orthorhombic Sc4SnS2 (Cmcm, No. 63) was studied in r2SCAN+rVV10, where its bulk modulus K equals 92 GPa.
YMoB4 (Pbam) was studied in r²SCAN, where its bulk modulus K equals 221 GPa.
cubic Ti3Zn2O (P4132, No. 213) was studied in r2SCAN+rVV10, where its bulk modulus K equals 155 GPa.
calcium metaborate(I) was studied in r²SCAN, where its bulk modulus K equals 84 GPa.
Within r2SCAN+rVV10, monoclinic Na6Hf2O7 (C2/c, No. 15) is found to have a bulk modulus K of 94 GPa.
Within r²SCAN, monoclinic Mo3Rh4 (P21/m, No. 11) is found to have a bulk modulus K of 288 GPa.
Within r²SCAN, Ca4Ti3SnSi4O20 (P-1) is found to have a bulk modulus K of 132 GPa.
Measurements on TaB2 (P6/mmm) find a bulk modulus of 336.3 GPa (AlB2-type hexagonal, powder, equation of state from high-pressure X-ray diffraction). AlB2-type tantalum diboride was studied in r2SCAN+rVV10, where its bulk modulus K equals 321 GPa.
Within r²SCAN, Ta2Pd3 (I4/mmm) is found to have a bulk modulus K of 206 GPa.
Within r2SCAN+rVV10, rhombohedral Ca7TeBr12 (R-3, No. 148) is found to have a bulk modulus K of 19 GPa.
Within r²SCAN, triclinic OsZn15Sn16As24N8 (P1, No. 1) is found to have a bulk modulus K of 74 GPa.
cubic La4Pb3 (I-43d, No. 220) was studied in r2SCAN+rVV10, where its bulk modulus K equals 49 GPa.
Within GGA-PBEsol, NbSi (Cmcm) is found to have a bulk modulus K of 198 GPa.
rhombohedral SrHf(BO3)2 (R-3, No. 148) was studied in r2SCAN+rVV10, where its bulk modulus K equals 117 GPa.
Within r²SCAN, tetragonal Ta2V3Si3 (I4cm, No. 108) is found to have a bulk modulus K of 215 GPa.
Experimentally, Mg (phase not stated) has a bulk modulus of 36.4 GPa (140 K). Within r2SCAN+rVV10, face-centered cubic magnesium metal is found to have a bulk modulus K of 39 GPa.
tetragonal Ta4NbW4 (I4/mmm, No. 139) was studied in r²SCAN, where its bulk modulus K equals 246 GPa.
monoclinic SrCaMgWO6 (Pc, No. 7) was studied in r²SCAN, where its bulk modulus K equals 145 GPa.
In experiments on HgSe (zincblende, F-43m), the bulk modulus is 50 GPa. cinnabar-type mercuric selenide (P3221, No. 154) was studied in r2SCAN+rVV10, where its bulk modulus K equals 25 GPa.
Within r2SCAN+rVV10, orthorhombic Zr3Bi2Te (Cmcm, No. 63) is found to have a bulk modulus K of 96 GPa.
half-Heusler FeTiTe was studied in r2SCAN+rVV10, where its bulk modulus K equals 162 GPa.
Within r2SCAN+rVV10, hexagonal BaSn3 (P63/mmc, No. 194) is found to have a bulk modulus K of 35 GPa.
trigonal Hf4Sn2CN (P-3m1, No. 164) was studied in GGA-PBEsol, where its bulk modulus K equals 156 GPa.
La4Rh3 (I-43d) was studied in r²SCAN, where its bulk modulus K equals 61 GPa.